Computed values

DFT-PBEsol run on AuCaSi3 [I4mm], using the CaCuSi3 cell parameters finished: resistivity at 300 K = 18 μΩ cm
DFT-r2SCAN run on CGeV2 MAX phase finished: resistivity at 300 K = 29 μΩ cm [measured: resistivity 21 μΩ cm (295 K)]
DFT-r2SCAN run on LiSi2Y2 [P4/mbm] finished: resistivity at 300 K = 55 μΩ cm
DFT-PBEsol run on Ta3N2 [R-3c] finished: resistivity at 300 K = 40 μΩ cm